formula  space group  case  theory  calculated VBM–CBM gap [eV]  expt.
Zn₂SnTe₂Se₂  P2, no. 3  under an applied pressure of 4 GPa  DFT (LDA)  0.00  -
InGa₃P₂As₂  P3m1, no. 156  -  HISS  1.23  -
Au₂Al₂SeS₃  C2, no. 5  at the lattice parameters of Ag₂Al₂SeS₃  HISS  2.87  -
calcium monophosphide  C2/m, no. 12  -  DFT-PBEsol  0.00  -
Lu₂PbI₂  R3̄m, no. 166  -0.75% (0001) biaxial strain  HISS  0.47  -
LaScTa₂O₈  C2, no. 5  -1% (100) biaxial strain  optB88-vdW  3.70  -
AlBAsSb  R3m  -  r²SCAN+rVV10  0.00  -
magnesium germanium nitride  R3̄m, no. 166  (101̄0)-plane biaxial strain: +3%, cell clamped out of plane  DFT-HSE06  3.22  MgGeN2 (Pna21): band gap 4.28 eV (film, optical transmittance)